Simulation summary

When WAs2 (C2/m) is calculated with r²SCAN, the cell volume per atom is 17.0 A^3/atom.
We ran PBEsol on TiTaO4 (No. 113) ((001) in-plane biaxial strain of -2.25%, no out-of-plane cell relaxation) and found that its D(E) averaged from about 0.4 eV below to about 0.4 eV above EF is 0.543 states/eV per atom, its spin polarization near the Fermi level is 30.88 %, its maximum local spin moment is 0.410 μ_B, its energy relative to the unstrained structure is 20.18 meV per atom and its mean biaxial stress (tension positive) is -12.93 GPa.
We ran LAK on ordered GaP0.75Sb0.25 (No. 38) and found that its cell volume per atom is 23.3 A^3/atom.
We ran HSE06 on HfMoN2 (P4/mmm) (on the lattice of TiMoN2) and found that its calculated band-gap energy is 0.00 eV.
We ran LAK on Hf3WTi2N6 (No. 12) (remark: doubtful: it includes the strain energy of another functional's geometry) and found that its formation energy is -1.47 eV atom⁻¹.
When TiN (titanium mononitride) ((001) in-plane biaxial strain of +3%, no out-of-plane cell relaxation) is calculated with PET-MAD-S 1.6 (machine-learned potential), the energy relative to the unstrained structure is 31.40 meV per atom and the mean biaxial stress (tension positive) is 16.26 GPa.
We ran SevenNet-0 (machine-learned potential) on Ni3PdIn2 (No. 107) and found that its K0 is 113 GPa.
When ordered LiBa0.5Sr0.5Br3 (No. 123) is calculated with PBE+D3, the me* is 0.30 m_e.
We ran PBE+D3(BJ) on Sn (tin) (No. 221) and found that its D(E) averaged from about 0.4 eV below to about 0.4 eV above EF is 0.557 states/eV per atom.
When TiSn2Te6 (No. 164) is calculated with HSE06, the calculated band-gap energy is 0.00 eV.
When Al3InP4 (P-43m) (-0.5% biaxial strain in the (001) plane) is calculated with PBE, the hole effective mass (harmonic mean over directions) is 0.352 m_e.
When EuGeP2 (No. 156) is calculated with PET-OMat-S (machine-learned potential), the elastic constant C11 is 40.92 GPa, the elastic constant C12 is 23.49 GPa, the elastic constant C13 is 30.91 GPa, the elastic constant C33 is 96.29 GPa and the elastic constant C44 is -11.54 GPa.
When SnSi5C6 (No. 8) (biaxial ε∥ = -2.4%, (001) plane) is calculated with HSE06, the calculated band-gap energy is 2.75 eV.
When Sn2GeC (Pmm2) is calculated with TPSS, the D(E) averaged from about 0.2 eV below to about 0.2 eV above EF is 0.299 states/eV per atom and the average Fermi velocity is 7.447 10⁵ m/s.
When TiTaAl2 (Pmmm) is calculated with PBEsol, the lattice constant a is 2.813 Å, the lattice parameter b is 4.071 Å, the c lattice constant is 5.601 Å, the crystal density is 7.321 g/cc, the mean nearest-neighbour (NN) spacing is 2.791 Å and the d_min(Al–first shell) is 2.781 Å.
We ran PBEsol on cubic cadmium(II) fluoride (biaxial ε∥ = -1.2%, (001) plane) and found that its cell volume per atom is 12.8 A^3/atom. When unstrained CdF2 (Fm-3m) is measured, the volume is 13.03 Å³/atom (diffraction).